Computed values

r2SCAN meta-GGA predicts that tin antimonide (SnSb3) [Pmm2, #25] (remark: doubtful: two programs disagree under PBEsol) has a mean NN distance of 2.915 Å. HSE12s gives strontium zinc lead telluride (SrZn2PbTe4) [P2/m, #10] (remark: doubtful: the gap is so narrow that the bands may be crossed or inverted) a computed direct band gap of 0.892 eV. MACE-MPA-0 (machine-learned potential) gives barium iron platinum oxide (Ba2FePtO6) [Fm-3m, #225] (+0.8% biaxial strain in the (110) plane) an E(ε) − E(0) of 1.375 meV atom⁻¹ and an average in-plane stress (tensile positive) of 2.015 GPa. HSE06+D3(BJ) gives C6H3F5O3Se [P-1] a computed direct band gap of 4.870 eV. HSE03+SOC predicts that intermetallic Au3Ni4In2 [C2/m, #12] (+1% biaxial strain in the (001) plane) has a computed energy gap of 0.00 eV. r2SCAN meta-GGA gives Pb2Hg2SSe3 [R3m, #160] a directionally averaged hole effective mass (harmonic mean) of 0.584 mₑ. r2SCAN meta-GGA gives intermetallic CaMgGa4 [P6/mmm, #191] a ΔEf of -0.34 eV atom⁻¹. r2SCAN meta-GGA gives Mg3AsCl3 [Pm, #6] a ΘD (elastic) of 213.3 K. SevenNet-0 (machine-learned potential) gives Sc3Cu4 [I4/mmm] (-0.8% biaxial strain in the (001) plane) a mean atomic volume of 16.5 A^3/atom. PET-OMat-S (machine-learned potential) gives copper niobium selenide [I-42m, #121] a bulk modulus B of 64 GPa. PET-OMAD-S (machine-learned potential) predicts that AgAlSiTe4 [I-4, #82] (+2.4% uniaxial strain along [001]) has an E(ε) − E(0) of 1.981 meV atom⁻¹ and a tension-positive uniaxial stress of 0.882 GPa. GGA-PBEsol predicts that GaAl4N2P3 [R3m, #160] (-1.6% biaxial strain in the (10-10) plane) has a computed energy gap of 0.00 eV. r2SCAN-L gives lead manganese rhenium oxide (Pb2MnReO6) [Fm-3m, #225] a D(E) averaged from about 0.2 eV below to about 0.2 eV above EF of 0.742 states/eV per atom, a spin polarization near EF of 53.90 % and a largest single-site spin moment (m_max) of 3.586 Bohr magnetons. HSE06 hybrid DFT predicts that intermetallic Sc5Cu4Al [P4/mmm, #123] (+1.5% uniaxial strain along [100]) has a mean atomic volume of 17.9 A^3/atom. rVV10 gives C7H3F2Bi [P21/m, #11] a mean atomic volume of 13.4 A^3/atom. rVV10 gives C20H10N4S2 [P-1] a mean atomic volume of 11.0 A^3/atom. optB88-vdW predicts that niobium molybdenum nitride (NbMoN2) [R-3m, #166] (at 6 GPa) has a D(E) averaged from about 0.2 eV below to about 0.2 eV above EF of 0.684 states/eV per atom and an average band velocity magnitude at EF of 5.116 10⁵ m/s. MS-B86bl predicts that CrGeAl2 [I4/mmm, #139] (+3.6% shear strain between [100] and [001]) has a total magnetic moment per atom of 0.00 Bohr magnetons per atom. DFT-LDA predicts that sodium zinc antimonide [P4/nmm, #129] (+1.5% biaxial strain in the (001) plane) has a mean atomic volume of 22.9 A^3/atom. As measured, unstrained NaZnSb (P4/nmm) has a volume of 24.61 Å³/atom (diffraction). GGA-PBEsol predicts that Y3RhAgPdGa3 [P-6, #174] (+1.5% uniaxial strain along [11-20], other dimensions held) has a computed energy gap of 0.00 eV. r2SCAN meta-GGA predicts that RuNi2Si4 [R-3m] has a unit cell dimension a of 3.579 Å, a unit-cell edge length c of 25.19 Å, a ρ of 5.898 g/cm3 and a mean NN distance of 2.329 Å. HSE06+D3 predicts that chlorine(V) fluoride [Cmc21, #36] (remark: doubtful: two programs disagree under rev-vdW-DF2) has a directionally averaged hole effective mass (harmonic mean) of 3.074 mₑ. PET-OMat-S (machine-learned potential) gives Ni2Ru2Al5Si3 [Fmm2] a wavenumber of the lowest-lying optical phonon at the Brillouin zone centre (negative if imaginary) of 71.41 cm^-1. GGA-PBEsol predicts that NpCuPO [P4/nmm, #129] (+1.6% uniaxial strain along [001]) has a total magnetic moment per atom of 0.76 Bohr magnetons per atom.